First-principles data

Na2PdS2 in Cmc21
functional: DFT-r2SCAN
volume: 19.9 Å³/atom

ordered Ga0.5Al0.5As in R3m
functional: DD-RSH-CAM with spin-orbit coupling
calculated excess of the least direct gap over the band gap by DD-RSH-CAM: 0.02 eV

CsTiBr3 in P63/mmc
functional: DFT-PBE
magnetic moment: 0.00 μB/atom

Ac2NiFeO6 in R-3
functional: r²SCAN+U
calculated band gap: 0.00 eV

FeNiSb2 in P-3m1
functional: r²SCAN+rVV10
formation energy: -0.06 eV/atom

ordered Ga0.8Al0.2As in R3m
functional: DFT-r2SCAN
density: 4.96 g/cm³
energy above competing phases: 1 meV/atom
cohesive energy: 3.42 eV/atom

Sr2Mn3Sb2O2 in I4/mmm
functional: DFT-r2SCAN
density: 5.70 g/cm³
energy above competing phases: -22 meV/atom
cohesive energy: 4.18 eV/atom
states at Fermi level: 0.23 per eV per atom

Cs4Co3F12 in R-3m
functional: r²SCAN+U
volume: 18.9 Å³/atom

Tl5Se2I in I4/mcm
functional: r²SCAN+rVV10
magnetic moment: 0.00 μB/atom

Fe2UO6 in P-31m
functional: r²SCAN+U
density: 7.12 g/cm³
energy above competing phases: 22 meV/atom

Na4MnOF4 in P4/nmm
functional: r²SCAN+U
calculated least direct gap: 2.90 eV

LiAlP2O7 in P21
functional: DFT-HSE06
calculated least direct gap: 7.73 eV
density: 2.85 g/cm³
energy above competing phases: 2 meV/atom

Ag3SbS4 in R3c
functional: DFT-r2SCAN
magnetic moment: 0.00 μB/atom

NaCrBr3 in Pnma
functional: r²SCAN+rVV10
magnetic moment: 0.80 μB/atom

FeAlO3 in R3c
functional: r²SCAN+U
volume: 9.3 Å³/atom
measured: FeAlO3 (Pna21): volume = 9.82 Å³/atom (30 K, diffraction)

BaF2 in P31m
functional: DFT-PBE
density: 5.02 g/cm³
energy above competing phases: 100 meV/atom
cohesive energy: 5.19 eV/atom
measured: BaF2 (Fm-3m): cohesive energy = 367.4 kcal/mol; BaF2 (fluorite, Fm-3m): density = 4.886 g/cm³ (298 K, X-ray density)